First-principles data

B1 PbTe / GGA-PBE / Hill-averaged shear modulus G_H: 24.09 GPa / Hill-averaged Young's modulus: 59.84 GPa / elastic stiffness constant C11: 104.8 GPa / elastic stiffness constant C12: 5.61 GPa / elastic stiffness constant C44: 14.17 GPa [experiment: shear modulus 22.6 GPa, Young's modulus 58 GPa, C11 107.2 GPa (single crystal, 298 K, adiabatic), C12 7.64 GPa (altaite, 298 K), C44 13.43 GPa (altaite, 298 K)]
Sn5C3 (space group P-43m) / PET-MAD-S 1.6 (machine-learned potential) / Hill-averaged shear modulus G_H: 40.65 GPa / Hill-averaged Young's modulus: 105.7 GPa / elastic stiffness constant C11: 126.6 GPa / elastic stiffness constant C12: 69.19 GPa / elastic stiffness constant C44: 51.33 GPa / polycrystalline Poisson's ratio ν (Hill average): 0.300
BaCdBiF (space group No. 129) / PET-MAD-S 1.6 (machine-learned potential) (remark: doubtful: the cell is unstable against strain in DFT) / Hill-averaged shear modulus G_H: 17.50 GPa / Hill-averaged Young's modulus: 45.16 GPa / elastic stiffness constant C11: 77.87 GPa / elastic stiffness constant C12: 14.08 GPa / elastic stiffness constant C13: 28.34 GPa / elastic stiffness constant C33: 37.80 GPa
antifluorite Mg2Sn / GGA-PBEsol / Hill-averaged shear modulus G_H: 28.35 GPa / Hill-averaged Young's modulus: 70.12 GPa / elastic stiffness constant C11: 76.87 GPa / elastic stiffness constant C12: 28.16 GPa / elastic stiffness constant C44: 31.37 GPa / polycrystalline Poisson's ratio ν (Hill average): 0.237 [experiment: shear modulus 34.2 GPa (single crystal, isotropic average of measured single-crystal elastic constants), C11 82.4 GPa (300 K), C12 20.8 GPa (sound velocities), C44 36.6 GPa]
Cd6S5Se (space group No. 115) / Stillinger-Weber (force field) / Hill-averaged shear modulus G_H: 39.58 GPa / Hill-averaged Young's modulus: 97.26 GPa / elastic stiffness constant C11: 115.1 GPa / elastic stiffness constant C12: 26.37 GPa / elastic stiffness constant C13: 37.57 GPa / elastic stiffness constant C33: 104.1 GPa
ordered In0.75Al0.25P0.75Sb0.25 (space group No. 38) / PET-MAD-S 1.6 (machine-learned potential) / Hill-averaged shear modulus G_H: 28.56 GPa / Hill-averaged Young's modulus: 74.05 GPa / polycrystalline Poisson's ratio ν (Hill average): 0.296 / empirically estimated Vickers hardness: 4.313 GPa / longitudinal sound velocity v_l (polycrystalline): 4.636 km s⁻¹ / v_t (polycrystal): 2.494 km s⁻¹
TaSi3C2Ge2 (space group No. 156) / PET-MAD-S 1.6 (machine-learned potential) / Hill-averaged shear modulus G_H: 53.76 GPa / Hill-averaged Young's modulus: 140.6 GPa / elastic stiffness constant C11: 179.9 GPa / elastic stiffness constant C12: 68.12 GPa / elastic stiffness constant C13: 90.12 GPa / elastic stiffness constant C33: 268.7 GPa
TaWCN (space group No. 123) / PET-OMat-S (machine-learned potential) / Hill-averaged shear modulus G_H: 120.0 GPa / Hill-averaged Young's modulus: 320.6 GPa / elastic stiffness constant C11: 450.5 GPa / elastic stiffness constant C12: 325.7 GPa / elastic stiffness constant C13: 180.2 GPa / elastic stiffness constant C33: 662.6 GPa
Sn5Ge6Si3 (space group No. 160) / PET-OMat-S+D3(BJ) (machine-learned potential) / Hill-averaged shear modulus G_H: 32.86 GPa / Hill-averaged Young's modulus: 81.09 GPa / elastic stiffness constant C11: 98.60 GPa / elastic stiffness constant C12: 28.54 GPa / elastic stiffness constant C13: 22.81 GPa / elastic stiffness constant C33: 111.7 GPa
AlSb (space group F-43m) / MACE-MPA-0 (machine-learned potential) / Hill-averaged shear modulus G_H: 25.01 GPa / Hill-averaged Young's modulus: 64.94 GPa / elastic stiffness constant C11: 76.29 GPa / elastic stiffness constant C12: 42.37 GPa / elastic stiffness constant C44: 32.45 GPa / polycrystalline Poisson's ratio ν (Hill average): 0.298 [experiment: shear modulus 31.9 GPa, Young's modulus 83 GPa (polycrystal, 298 K), C11 87.7 GPa, C12 43.4 GPa (single crystal, 300 K), C44 41.55 GPa (sphalerite, 300 K, ultrasonic wave propagation), Poisson's ratio 0.26 (polycrystal, 298 K)]
ordered In0.4Ga0.6As0.4Sb0.6 (space group No. 8) / PET-OMat-S (machine-learned potential) / Hill-averaged shear modulus G_H: 25.51 GPa / Hill-averaged Young's modulus: 64.24 GPa / polycrystalline Poisson's ratio ν (Hill average): 0.259 / empirically estimated Vickers hardness: 3.853 GPa / longitudinal sound velocity v_l (polycrystalline): 3.841 km s⁻¹ / v_t (polycrystal): 2.191 km s⁻¹
ordered InGa0.5Al0.5O3 (space group No. 187) / SevenNet-0 (machine-learned potential) / Hill-averaged shear modulus G_H: 70.17 GPa / Hill-averaged Young's modulus: 185.5 GPa / elastic stiffness constant C11: 255.3 GPa / elastic stiffness constant C12: 139.9 GPa / elastic stiffness constant C13: 126.9 GPa / elastic stiffness constant C33: 263.0 GPa